Computed values

Compound, Symmetry, Case, Functional, Remark, Calculated E_gap [eV], observed
BaSrAgBi, F4̄3m, biaxially strained by -2% in the (111) plane, hybrid DFT (HSE06), doubtful: the gap is so narrow that the bands may be crossed or inverted, 0.04, -
Ga₅N₂P₂As, Imm2, -1% [010] uniaxial strain, DFT (r2SCAN), -, 0.73, -
C₄H₁₂Cl₂CoN₂₀, P4nc, -, DD-RSH-CAM, -, 7.18, -
carbon disulfide, P4₂/mnm, at 0.5 GPa, rVV10, -, 2.42, -
KTlO, C2/m, "-3.6% uniaxial strain along [010], other dimensions held", evGW@r²SCAN, -, 2.40, -
wurtzite zinc telluride, -, "(112̄0)-plane biaxial strain: +3%, cell clamped out of plane", DFT (r2SCAN), -, 1.42, "ZnTe (P63mc): band gap 2.3 eV (nanostructure, micro-photoluminescence of single nanowires at room temperature)"
U₂N₂Te, I4/mmm, +1.8% [100]/[001] shear strain, hybrid DFT (HSE06), doubtful, 0.42, -
Pb₃Cd₂S₅, I4/mmm, biaxially strained by +1.5% in the (100) plane, HISS+SOC, -, 0.73, -
BaTiSn₂O₆, P4mm, using the BaZrSn₂O₆ cell parameters, OFR2, -, 1.86, -
C8H8O2Te2, P-1, +0.5% biaxial strain in the (001) plane, rVV10, -, 0.00, -
AlMo₅, Cmmm, biaxially strained by +1.5% in the (010) plane, DFT-PBEsol, -, 0.00, -
CaLa₂TiO₆, R3̄, -, DFT-PBEsol, -, 3.24, -
TeAsI, P2₁/m, -, HSE06+D3, -, 1.31, -
CsKNa₂Mg₄As₄, I4mm, -, hybrid DFT (HSE06), -, 1.46, -
Ca2GaNbO6, I4/m, on the lattice of Sr2GaNbO6, DFT (r2SCAN), -, 3.95, -
In4Al2P3Sb2As, R3, -1.5% biaxial strain in the (10-10) plane, GW (G₀W₀@r²SCAN), -, 0.53, -